## Ca4SiGe7 (R3m, no. 160)
DFT-PBEsol results
density of states N(E) averaged over approximately EF ± 0.4 eV: 0.236 states/eV per atom
enthalpy of mixing ΔH_mix from the R-3m end members CaSi2 and CaGe2: 3.919 meV atom⁻¹

## rock-salt HfN
DFT-PBE results
density of states N(E) averaged over approximately EF ± 0.4 eV: 0.316 states/eV per atom
isotropic shear modulus μ (Hill approximation): 153.2 GPa
modulus of elasticity (Hill average): 385.2 GPa
C11: 571.2 GPa
C12: 111.4 GPa
C44: 116.0 GPa
measured: shear modulus = 202 GPa (cubic), Young's modulus = 411 GPa (rock salt), C11 = 679 GPa (rock salt), C12 = 119 GPa (rock salt), C44 = 150 GPa (295 K, neutron scattering)

## Nb2W2S5Te2Se (Pm, no. 6)
PBE+D3(BJ) results
remark: doubtful: the average over energy may be far from the value at the Fermi level itself, and can even change the other way
density of states N(E) averaged over approximately EF ± 0.4 eV: 0.370 states/eV per atom

## cubic Laves phase LaAl2 (Fd-3m)
DFT-PBEsol results
density of states N(E) averaged over approximately EF ± 0.4 eV: 0.590 states/eV per atom

## fluorite-type AuIn2, substitutional silver impurity at the gold site, substitution level 1/8
revPBE results
remark: doubtful
density of states N(E) averaged over approximately EF ± 0.4 eV: 0.328 states/eV per atom

## CoNiSi4 (R-3m), neutral Co vacancy, 24-atom cell
vdW-DF-cx results
density of states N(E) averaged over approximately EF ± 0.4 eV: 0.248 states/eV per atom

## WMo3N4 (P-3m1, no. 164)
DFT (r2SCAN) results
density of states N(E) averaged over approximately EF ± 0.4 eV: 0.377 states/eV per atom

## Sc2BC2 (Fmmm, no. 69)
DFT (LDA) results
density of states N(E) averaged over approximately EF ± 0.4 eV: 0.371 states/eV per atom

## Ti2MoIrSi4 (Pm), neutral Si vacancy (next to 2 Ir, 1 Mo, 2 Si and 4 Ti), 32-atom cell
DFT-PBE results
remark: doubtful: the average over energy may be far from the value at the Fermi level itself, and can even change the other way
density of states N(E) averaged over approximately EF ± 0.4 eV: 0.641 states/eV per atom

## TiMo3Al2C2 (P3m1), P substituting for C (next to 3 Mo and 3 Ti), 1 in 8
DFT-PBE results
density of states N(E) averaged over approximately EF ± 0.4 eV: 0.486 states/eV per atom

## Co2NiSi6 (P-3m1, no. 164), substitutional iron impurity at the cobalt site, dopant: Fe, 12.5%
DFT-PBE results
density of states N(E) averaged over approximately EF ± 0.4 eV: 0.287 states/eV per atom

## Hf2TiSe4Te2 (P3m1, no. 156), substitutional bromine impurity at the tellurium site (next to 3 Hf), dopant: Br, 12.5%
DFT-PBE results
remark: doubtful
density of states N(E) averaged over approximately EF ± 0.4 eV: 0.248 states/eV per atom

## CGeSi6 (P3m1, no. 156)
GFN1-xTB (tight binding) results
density of states N(E) averaged over approximately EF ± 0.4 eV: 0.123 states/eV per atom

## VMo3Te2S6 (Pm, no. 6)
vdW-DF-cx results
density of states N(E) averaged over approximately EF ± 0.4 eV: 0.396 states/eV per atom

## CuO (P42/mmc), Ag substituting for Cu, 25% Ag
DFT (LDA) results
remark: doubtful: the average over energy may be far from the value at the Fermi level itself, and can even change the other way
density of states N(E) averaged over approximately EF ± 0.4 eV: 0.543 states/eV per atom

## TiNbC2 (R-3m, no. 166), substitutional tungsten impurity at the titanium site, substitution level 1/7
LAK results
density of states N(E) averaged over approximately EF ± 0.4 eV: 0.310 states/eV per atom

## WMoN2 (P63/mmc), Sb substituting for W, 1 in 8
DFT-PBEsol results
density of states N(E) averaged over approximately EF ± 0.4 eV: 0.409 states/eV per atom

## ZrTi2PdSi4 (Pm, no. 6)
DFT (r2SCAN) results
density of states N(E) averaged over approximately EF ± 0.4 eV: 0.566 states/eV per atom

## Ni3IrSi4 (Pm, no. 6), neutral iridium-on-nickel antisite defect (site 3 of 3), 32-atom host supercell
DFT-PBE results
density of states N(E) averaged over approximately EF ± 0.4 eV: 0.269 states/eV per atom

## Pd2Ni2SiGe3 (Pm, no. 6), substitutional manganese impurity at the nickel site (next to 4 Ge, 4 Pd and 2 Si), with 25% manganese and +3% equibiaxial strain parallel to (001) in the ordered crystal's frame
DFT-PBEsol results
density of states N(E) averaged over approximately EF ± 0.4 eV: 0.391 states/eV per atom
spin polarisation near the Fermi level: -22.35 %
total spin magnetic moment of the cell: 2.292 Bohr magnetons
largest local magnetic moment (spin contribution): 2.242 Bohr magnetons

## HfZrN2 (P-6m2, no. 187), substitutional sodium impurity at the hafnium site, dopant: Na, 25%
DFT (r2SCAN) results
remark: doubtful: the average over energy may be far from the value at the Fermi level itself, and can even change the other way
density of states N(E) averaged over approximately EF ± 0.4 eV: 0.290 states/eV per atom

## Co9S8 (I4/mmm, no. 139)
DFT (r2SCAN) results
density of states N(E) averaged over approximately EF ± 0.4 eV: 0.409 states/eV per atom

## Ba3ZrNb2O9 (P-3m1, no. 164), substitutional bismuth impurity at the niobium site, dopant: Bi, 25%
AM05 results
density of states N(E) averaged over approximately EF ± 0.4 eV: 0.143 states/eV per atom

## Mo3Al5 (Pmmm), Nb substituting for Mo (next to 8 Al and 4 Mo), 16.7% Nb
LAK results
density of states N(E) averaged over approximately EF ± 0.4 eV: 0.549 states/eV per atom